Simulation summary

rhombohedral Na4LiI5 (No. 166), V_I[0] (site 2 of 3), 30-atom cell
functional: DD-r²SCANH
computed largest eigenvalue gap in the neighborhood of the Fermi level: 3.236 eV
computed E_gap (HOMO-LUMO): 1.407 eV
cell spin magnetic moment: 1 μ_B
largest single-site spin moment (m_max): 0.023 μ_B

orthorhombic MgB4 (No. 62)
functional: HSE06
computed largest eigenvalue gap in the neighborhood of the Fermi level: 0.712 eV
computed E_gap (HOMO-LUMO): 0.712 eV

orthorhombic LiMnPO4 (No. 63), Fe_Mn, 1 in 4
functional: DD-RSH-CAM
remark: not the ground state; doubtful
computed largest eigenvalue gap in the neighborhood of the Fermi level: 6.736 eV

rhombohedral CaBi2SnO6 (No. 146)
functional: TM
computed largest eigenvalue gap in the neighborhood of the Fermi level: 3.093 eV
computed E_gap (HOMO-LUMO): 3.093 eV

rhombohedral CuNO3 (No. 167), Cd_Cu, 1 in 8
functional: HSE06
computed largest eigenvalue gap in the neighborhood of the Fermi level: 1.092 eV
computed E_gap (HOMO-LUMO): 0.000 eV

triclinic BaCaRu2O8 (No. 2), Cl_O (4-fold site), 1 in 24
functional: HSE06
computed largest eigenvalue gap in the neighborhood of the Fermi level: 2.070 eV
computed E_gap (HOMO-LUMO): 2.070 eV
cell spin magnetic moment: 11 μ_B
largest single-site spin moment (m_max): 0.945 μ_B

KSnF3 (R-3), O substituting for F, 8.33% O
functional: N12
computed largest eigenvalue gap in the neighborhood of the Fermi level: 2.925 eV
computed E_gap (HOMO-LUMO): 0.317 eV

chalcopyrite MgSiAs2, Sb_Si, 1 in 16
functional: HSE06
computed largest eigenvalue gap in the neighborhood of the Fermi level: 1.521 eV
computed E_gap (HOMO-LUMO): 0.000 eV
measured: undoped MgSiAs2 (I-42d): optical gap 1.83 eV (at an unstated temperature)